hexagonal ZnIn₂S₄ (P6₃mc), 2D slab, 1 layer by PBE+D3(BJ) -> theoretical E_g 0.00 eV; vs lab value: ZnIn2S4 (hexagonal layered, P63mc): band gap 2.88 eV (few layers, 20 layers, optical absorption)
orthorhombic IrNiSi₂ (Pmc2₁), (010) face, 11.9 Å film by DFT-LDA -> theoretical E_g 0.00 eV
Ruddlesden–Popper KLaTiO₄ by r2SCAN meta-GGA -> theoretical E_g 2.90 eV; vs lab value: band gap 4.09 eV (powder)
rhombohedral Hg₂SeTe (R3m) by HSE03 -> theoretical E_g 0.00 eV